DFT results

Crystal, Symmetry, System, Method, Remark, Result, experimental value
NaLiAl2O4, C2/m, -, DFT (PBEsol), -, "lowest zone-center optical phonon frequency (negative if imaginary) 178.4 cm⁻¹; relative permittivity εr (electronic contribution, averaged over directions) 3.039; n_avg (long-wavelength limit, mean over directions) 1.743", -
ZnSiCl6, P3, -, PBEsol+D3(BJ), doubtful: it includes the strain energy of another functional's geometry, enthalpy of formation -1.09 eV per atom, -
La2MnAl8, P4/mmm, -, MACE-MPA-0 (machine-learned potential), without LO-TO splitting, highest-frequency Γ mode without LO–TO splitting 304 cm⁻¹, -
TiSO5, Pnma, P = 4.5 GPa, DFT (PBEsol), -, a 11.00 Å; lattice parameter b 5.176 Å; cell length c 6.471 Å; theoretical density 2.884 g/cm3; average nearest-neighbor distance 1.552 Å; shortest Ti nearest-neighbour distance 1.768 Å, "TiSO5 (phase not stated) at ambient pressure: density 2.96 g/cm³; TiSO5 (Pnma): a = 10.953, b = 5.152, c = 6.426 Å (298 K, diffraction, on the paper's own axes)"
B6N5P, R3, -, DFT (PBEsol), -, C13 67.38 GPa; C33 811.7 GPa; C44 250.4 GPa; Hill-averaged Poisson ratio 0.144; empirically predicted hardness HV 44.66 GPa; isotropic aggregate VP 14.52 km/s, -
Zr2Ag, I4/mmm, P = 6 GPa, DFT (PBEsol), -, "density of electronic states g(E) within roughly 0.2 eV on either side of the Fermi level 0.705 states/eV per atom; average band velocity magnitude at EF 4.062 10⁵ m/s; orientationally averaged unscreened plasma frequency 4.584 eV; in-plane Drude plasma frequency 4.421 eV; ħω_p,c 4.893 eV; ρ0λ averaged over transport directions 11.93 10⁻¹⁶ Ω m²", -
CuSn, P63/mmc, on the lattice of AuSn, DFT (PBEsol), -, density of electronic states g(E) within roughly 0.2 eV on either side of the Fermi level 0.405 states/eV per atom; average band velocity magnitude at EF 10.24 10⁵ m/s, -
rock-salt ZnO, Fm-3m, (001) in-plane biaxial strain of +1%, DFT (PBEsol), -, calculated energy gap 0.72 eV, "unstrained ZnO (phase not stated): band gap 3.37 eV (direct, bulk, approximate)"
TaW2MoS8, Pmm2, -3% uniaxial strain along [100], r2SCAN+rVV10, -, mean atomic volume 18.0 Å³/atom, -
MgZnSiO4, Imma, -, DFT (PBEsol), -, calculated energy gap 3.09 eV, -
Y3BiO4Se2, Amm2, -0.5% biaxial strain in the (010) plane, r2SCAN+rVV10, -, directional harmonic mean hole mass ⟨1/mh*⟩⁻¹ 0.644 m₀; total energy per atom referenced to zero strain 0.694 meV/atom; mean in-plane stress σ∥ (positive = tensile) -0.940 GPa, -
W4Se7Te, Cm, +1.6% uniaxial strain along [010], HSE06@PBE, -, calculated energy gap 1.22 eV, -
Nb2VN3, P-6m2, -, DFT (LDA), -, density of electronic states g(E) within roughly 0.4 eV on either side of the Fermi level 0.214 states/eV per atom, -
hexagonal close-packed Zn, -, -, DFT (PBE), -, theoretical density 7.223 g/cm3; average nearest-neighbor distance 2.688 Å; a 2.688 Å; cell length c 4.804 Å; average distance from the Zn site to its 12 nearest neighbors 2.774 Å, "density 7.14 g/cm³ (distorted hcp, 298 K), a = 2.665, c = 4.947 Å (293 K)"
SrCu2Sb2, P-4m2, -, DFT (PBE), -, density of electronic states g(E) within roughly 0.2 eV on either side of the Fermi level 0.399 states/eV per atom, -
PbTiO2S, Pmm2, -, DFT (PBEsol), -, average electron effective mass 0.17 m₀, -